Simulation summary

- (11$\bar{2}$0) hexagonal WCo surface in P$\bar{6}$m2, hexagonal, slab thickness = 5.4 Å: DFT (PBE) calculated electronic band gap 0.00 eV
- monoclinic ordered Li$_2$HfMo$_{0.5}$W$_{0.5}$O$_6$ in C2, monoclinic: DFT (PBE) calculated electronic band gap 2.79 eV
- cubic SrPbTi$_2$O$_6$ in Fm$\bar{3}$m, cubic: hybrid DFT (HSE06) calculated electronic band gap 3.35 eV [experimental value: Pb0.5Sr0.5TiO3 (alloy): optical gap = 3.55 eV (film)]
- SiS$_2$ (silicon disulfide), slab model of the (110) surface, about 10 Å thick, with selenium in place of the outermost sulfur: HSE06@PBE calculated electronic band gap 3.14 eV
- (001) monoclinic ordered Ge$_{0.5}$Si$_{0.5}$O$_2$ surface in P2$_1$, monoclinic, slab thickness = 14.1 Å: HSE06@PBE calculated electronic band gap 4.84 eV
- θ-Al2O3 in C2/m, (110) surface, 8.6 Å film: DFT (PBEsol) calculated electronic band gap 3.08 eV [experimental value: bulk Al2O3 (θ, C2/m): band gap = 7.4 eV]
- (100) monoclinic ordered Sc$_{0.6}$In$_{0.4}$N surface in C2/m, monoclinic, slab thickness = 4.6 Å: DFT (LDA) calculated electronic band gap 0.00 eV
- rhombohedral ordered InTe$_{0.5}$Se$_{0.5}$ in R3m, rhombohedral, two-dimensional structure, 1L: HSE06@PBE calculated electronic band gap 1.78 eV
- NaCl (table salt), (110) face, slab thickness = 9.9 Å: HSEsol calculated electronic band gap 5.58 eV [experimental value: bulk NaCl (NaCl structure, Fm-3m): band gap = 8.6 eV]
- wurtzite BP in P63mc, (10-10) surface, 11.0 Å film: DFT (r2SCAN) calculated electronic band gap 0.71 eV [experimental value: bulk BP (F-43m): band gap = 2.1 eV]
- tetragonal MnReNi$_4$In$_2$ in P4/mmm, tetragonal: DFT (PBE) calculated electronic band gap 0.00 eV
- trigonal TiSTe in P3m1, trigonal: DFT (r2SCAN) calculated electronic band gap 0.00 eV
- monoclinic SnPtS$_4$ in P2/m, monoclinic: HSE06@PBE calculated electronic band gap 1.33 eV
- TiPt3, (111) film, about 9 Å thick, with Ni for the outermost Pt: DFT (PBE) calculated electronic band gap 0.00 eV
- (10$\bar{1}$1) hexagonal lanthanum oxysulfide surface, slab thickness = 6.2 Å: PBE0@PBE calculated electronic band gap 5.11 eV
- monoclinic HfNbSe$_4$ in P2/m, monoclinic: PBE+D3(BJ) calculated electronic band gap 0.00 eV
- (110) rock-salt barium telluride surface in Fm$\bar{3}$m, cubic, slab thickness = 19.7 Å: hybrid DFT (HSE06) calculated electronic band gap 1.94 eV
- (110) L21 CrRu$_2$Si surface, slab thickness = 8.3 Å: DFT (PBEsol) (remark: not the ground state) calculated electronic band gap 0.00 eV
- Sb2Te3 in R-3m, sheet, 3 layers: PBE+D3(BJ) calculated electronic band gap 0.27 eV [experimental value: bulk Sb2Te3 (R-3m): band gap = 0.28 eV]
- PbSb2O6-type strontium metaantimonate: DFT (PBE) calculated electronic band gap 2.74 eV [experimental value: band gap = 5.0 eV (powder, optical)]
- (11$\bar{2}$0) rhombohedral ordered Mg$_{0.5}$Zn$_{0.5}$O surface in R$\bar{3}$m, rhombohedral, slab thickness = 9.0 Å: DFT (PBEsol) calculated electronic band gap 1.17 eV [experimental value: Mg0.5Zn0.5O (alloy): band gap = 4.5 eV (film)]
- (11$\bar{2}$0) trigonal InGaAlAs$_3$ surface in P3m1, trigonal, slab thickness = 6.2 Å: DFT (PBE) calculated electronic band gap 0.45 eV
- MoSi2-type AlAu$_2$: DFT (PBE) calculated electronic band gap 0.00 eV [experimental value: AlAu2 (phase not stated): band gap = 0 eV (metallic, no gap)]
- TiSiO4 in Cmmm, (100) surface, 12.5 Å film: DFT (PBE) calculated electronic band gap 1.30 eV